Computed values

DFT-LDA run on NbSi₅C₆ (#156) finished: volume = 10.8 A^3/atom
SG4 run on rock salt germanium monosulfide (#225) finished: volume = 18.7 A^3/atom [observed: GeS (Pnma): volume = 20.48 Å³/atom (diffraction)]
mBEEF run on beryllium cadmium telluride (BeCd₂Te₃) (#156) finished: volume = 30.8 A^3/atom
HSE06 hybrid DFT run on BaSrAl₄S₄Se₄ (#21) finished: volume = 26.6 A^3/atom
DFT-LDA run on K₄IBrCl₂F₄ (#38) finished: volume = 21.1 A^3/atom
MACE-MPA-0 (machine-learned potential) run on barium magnesium zinc sulfide (Ba₆MgZnS₈) (#155) finished: volume = 30.3 A^3/atom
DFT-LDA run on MgAg₂GeO₄ (#82) finished: volume = 13.1 A^3/atom
MACE-MPA-0 (machine-learned potential) run on Ti3V3C5N (P4/mmm) finished: volume = 9.4 A^3/atom
r2SCAN meta-GGA run on Al-Co compound Al₂Co (#123) finished: volume = 14.6 A^3/atom
r2SCAN meta-GGA run on barium cadmium gold germanide (Ba₂Cd₃AuGe₄) (#21) finished: volume = 24.3 A^3/atom
DFT (PBEsol) run on strontium bismuth oxide (SrBi₂O₆) (#162), (101̄0) biaxial strain, ε = +3% finished: volume = 16.5 A^3/atom [observed: unstrained SrBi2O6 (P-31m): volume = 15.77 Å³/atom (diffraction)]
PET-OMAD-S (machine-learned potential) run on Cd₃BiBr₂Cl (#6) finished: volume = 37.4 A^3/atom
r2SCAN meta-GGA run on calcium molybdenum oxide (Ca₂MoO₅) (#5) finished: volume = 15.0 A^3/atom
SevenNet-0 (machine-learned potential) run on yttrium zinc nickel germanide (YZnNiGe₂) (#119) finished: volume = 17.3 A^3/atom
DFT-LDA run on AsO (arsenic monoxide) (#2) finished: volume = 13.7 A^3/atom
vdW-DF3-opt1 run on PbHg₃SeTe₃ (#160) finished: volume = 36.2 A^3/atom
r2SCAN meta-GGA run on Cu-Au-In compound Cu₂AuIn₂ (#156) finished: volume = 17.8 A^3/atom
PET-MAD-S 1.6 (machine-learned potential) run on cadmium zinc sulfide (Cd₃Zn₂S₅) (#160) finished: volume = 23.0 A^3/atom
HSEsol+SOC run on Au-In compound Au₃In (#139) finished: volume = 17.6 A^3/atom [observed: Au3In (Pmmn): volume = 17.98 Å³/atom (diffraction)]
DFT (PBEsol) run on V-Au compound V₃Au (#65) finished: volume = 14.0 A^3/atom [observed: V3Au (Pm-3m): volume = 15.57 Å³/atom (diffraction)]
SCAN run on Ti4AlAsN2 (P-6m2) finished: volume = 12.9 A^3/atom
r2SCAN meta-GGA run on half-Heusler TiPtGe, under 3 GPa pressure finished: volume = 17.3 A^3/atom
optB86b-vdW run on lithium sodium aluminum sulfide (LiNaAl₂S₄) (#82) finished: volume = 21.3 A^3/atom
r2SCAN meta-GGA run on yttrium nickel silicide (Y₂NiSi) (#38) finished: volume = 21.4 A^3/atom
SevenNet-0 (machine-learned potential) run on Au-Al compound AuAl (#62) (remark: doubtful: it relaxed to a cell whose proportions differ from the given one's by over 8%) finished: volume = 17.7 A^3/atom
DFT (PBEsol) run on calcium iron oxide (Ca₂FeO₃) (#71) finished: volume = 12.1 A^3/atom
r2SCAN meta-GGA run on Li₂AgAuSnS₄ (#23) finished: volume = 21.9 A^3/atom
DFT-LDA run on CaCo2As2 (P-3m1) finished: volume = 16.6 A^3/atom
CHGNet 0.3.0 (machine-learned potential) run on Mn2CoAl (F-43m) finished: volume = 11.8 A^3/atom
optB88-vdW run on Cs₂TiBr₆ (cesium titanium(IV) bromide) (#225) finished: volume = 34.1 A^3/atom
HSE06 hybrid DFT run on AlSc2In (Cmcm) finished: volume = 20.8 A^3/atom
TPSS run on BaHN (#107) finished: volume = 17.4 A^3/atom